* WInO4 in Cmmm, orthorhombic, +2% [010] uniaxial strain: GGA-PBEsol volume per atom 12.2 Å^3/atom
* defect chalcopyrite CdAl2Se4 in I-4, tetragonal: SevenNet-0+D3(BJ) (machine-learned potential) volume per atom 25.2 Å^3/atom [measured: volume 25.20 Å³/atom (diffraction)]
* WZ GaAs: bond-order (force field) volume per atom 22.7 Å^3/atom [measured: GaAs (F-43m): volume 22.59 Å³/atom (diffraction)]
* Ag2ZnGa2S5 in Cm, monoclinic, biaxially strained by -0.5% in the (001) plane: WC hole effective mass (harmonic mean over directions) 0.773 m0
* AgSnTlS3 in Cmcm, +1.6% biaxial strain in the (001) plane: HSEsol (remark: doubtful) extinction coefficient at 589 nm 0.567
* RbIrPO6 in P312, trigonal: PBEsol+SOC N(E) within ~0.2 eV of EF 0.485 states/eV per atom, maximum atom-resolved spin moment 0.386 μB, highest atom-resolved orbital moment mL in absolute value 0.060 μB
* alpha-Bi2O3, +1% [100] uniaxial strain: r²SCAN maximum distance from Bi to its first-shell neighbors 2.838 Å, mean transverse strain ε_trans -0.447 %
* C14H4Br6N4 in P-1, triclinic: DFT-LDA calculated lowest direct bandgap 1.678 eV
* Sb4S3Se3, atomically thin sheet: SCAN hole effective mass (harmonic mean over directions) 0.341 m0
* Ag3BiO4 in Aem2, orthorhombic: MACE-MPA-0 (machine-learned potential) (remark: doubtful) volume per atom 15.3 Å^3/atom
* CaAgBi2 in P4/nmm, tetragonal: r²SCAN lowest Γ-point phonon frequency excluding acoustic modes (imaginary reported as negative) 10.68 cm-1
* Ti2CoPd in P4/mmm, tetragonal: EAM (force field) second-order elastic constant C44 79.52 GPa, Voigt-Reuss-Hill Poisson ratio ν_VRH 0.377, longitudinal sound speed in the polycrystalline material 5.117 km/s, S-wave velocity of the polycrystalline material 2.276 km/s, θD from the mean sound velocity 307.4 K
* Co4Ag3 in R-3m, rhombohedral: r²SCAN volume per atom 13.7 Å^3/atom
* Hf3Pt2NiAl3 in P-62m, +2.4% uniaxial strain along [0001], other dimensions held: GGA-PBEsol N(E) within ~0.2 eV of EF 0.356 states/eV per atom, strain energy per atom 6.181 meV atom⁻¹, uniaxial normal stress (compression negative) 4.461 GPa
* Mn4N in Pm-3m, cubic: r2SCAN+SOC magnetic moment per atom 2.19 μ_B/atom [measured: saturation moment per atom 0.234 μB (4.2 K, ferromagnetic component, neutron diffraction)]
* TiMnPtZn in I-4m2, tetragonal: GGA-PBEsol theoretical density 10.91 g/cm³, mean NN distance 2.621 Å, cell parameter a 4.376 Å, lattice constant c 5.774 Å, average distance from the Mn site to its 8 nearest neighbors 2.621 Å